DFT results

compound & space group & system & method & remark & result & experiment \\
\hline
SrCo2O3 (strontium cobalt oxide) & Cmmm & +1.12% shear strain between [001] and [010] & HSE06 & doubtful & maximum local spin moment 0.935 Bohr magnetons & - \\
pyrite platinum dinitride & - & +1% uniaxial strain along [001] & mTASK & doubtful & direction-averaged hole mass mh (harmonic mean) 0.235 m_e & - \\
Mg2ZrTiPt4Bi4 & I-4 & on the lattice of Mg2ZrTiNi4Bi4 & r²SCAN & - & average nearest-neighbour interatomic distance 2.638 Å; ⟨d⟩ from the Pt site to its 8 NNs 2.671 Å & - \\
K2CaZrSe4 (potassium calcium zirconium selenide) & P2/m & - & HSE06 & - & formation enthalpy -1.7 eV per atom & - \\
MnTe (manganese monotelluride) & P63/mmc & +1% biaxial strain in the (0001) plane & LDA & - & volume per atom 22 Å3/atom & unstrained MnTe (P63/mmc): volume 25.08 Å³/atom (diffraction) \\
LiPd2Sb (lithium palladium antimonide) & Fm-3m & - & GW (G0W0 from PBEsol) & - & theoretical bandgap energy 0.0 eV & - \\
C4H3N3 & Pc & +4.5% uniaxial strain along [001] & HSE06+D3 & - & theoretical bandgap energy 5.4 eV & - \\
Ta2MoCo6Al3 intermetallic & P4/mmm & - & EAM (force field) & doubtful: it relaxed to a cell whose proportions differ from the given one's by over 8% & C44 81.83 GPa; Poisson's ratio (Hill) 0.348; polycrystalline P-wave velocity 4.615 km/s; S-wave velocity of the polycrystalline material 2.229 km/s; Debye characteristic temperature from elastic data 311.0 K & - \\
rock-salt plutonium bismuthide & - & - & GGA-PBEsol & - & total magnetic moment per atom 2.5 μB per atom & - \\
TiMnRuAl intermetallic & F-43m & spins parallel & GGA-PBEsol & - & total magnetic moment per atom 0.5 μB per atom & - \\
Ti6In2N & P-3m1 & at 1.5 GPa & r²SCAN & - & volume per atom 16 Å3/atom & - \\
B2PAs & I-42d & - & HSE06 & - & theoretical bandgap energy 1.9 eV & - \\
rutile tin(IV) oxide & - & - & DD-PBE0 & - & theoretical lowest direct band-gap energy E_dir 3.177 eV & band gap 3.6 eV (300 K, optical) \\
Mg2ZrSiO6 & R3 & - & HSE06 & - & formation enthalpy -3.0 eV per atom & - \\
Bi7SbTe12 & Pm & - & r²SCAN+D3(BJ) & - & theoretical bandgap energy 0.7 eV & - \\
AlSH & P1 & on the lattice of GaSH & GW (G0W0 from LDA) & - & theoretical bandgap energy 3.1 eV & - \\
TiSnSe4 (titanium tin selenide) & Imm2 & - & HSE06 & - & theoretical lowest direct band-gap energy E_dir 0.985 eV & - \\
C16H6S6 & C2/c & at 0.5 GPa & HSE06+D3(BJ) & - & volume per atom 12 Å3/atom & C16H6S6 (C2/c) at ambient pressure: volume 12.73 Å³/atom (160 K, diffraction) \\
LaPtGe2 (lanthanum platinum germanide) & Cmcm & - & GGA-PBEsol & - & volume per atom 21 Å3/atom & - \\
Ba2In7Sn intermetallic & P-4m2 & -0.5% uniaxial strain along [110] & PET-MAD-S 1.6 (machine-learned potential) & - & volume per atom 30 Å3/atom & - \\
CaC2-III & C2/m & - & GGA-PBEsol & - & calculated density 2.260 g/cm^3; average nearest-neighbour interatomic distance 1.686 Å; a 7.077 Å; unit-cell edge length b 3.781 Å; unit-cell parameter c 7.357 Å; conventional unit cell angle β 106.9 degrees & density 2.17 g/cm³ (III, X-ray density), a = 7.226, b = 3.853, c = 7.376 Å (X-ray powder diffraction refinement, on the paper's own axes) \\
Cs2KSnOF5 & I4mm & -2.4% uniaxial strain along [110] & r²SCAN & - & volume per atom 19 Å3/atom & - \\
CuCrTe2 (copper chromium telluride) & R-3m & at 8 GPa & r²SCAN & doubtful: it relaxed to a cell whose proportions differ from the given one's by over 8% & mean density of states in a window of roughly ±0.2 eV centred on EF 0.199 states/eV per atom; average Fermi velocity 3.438 10⁵ m/s; spin polarisation of the electronic states near the Fermi level 78.53 %; maximum local spin moment 3.078 Bohr magnetons & - \\
Fe6CoPtNi4 intermetallic & Amm2 & - & r²SCAN & - & mean density of states in a window of roughly ±0.4 eV centred on EF 0.692 states/eV per atom; spin polarisation of the electronic states near the Fermi level -61.39 %; maximum local spin moment 3.079 Bohr magnetons & - \\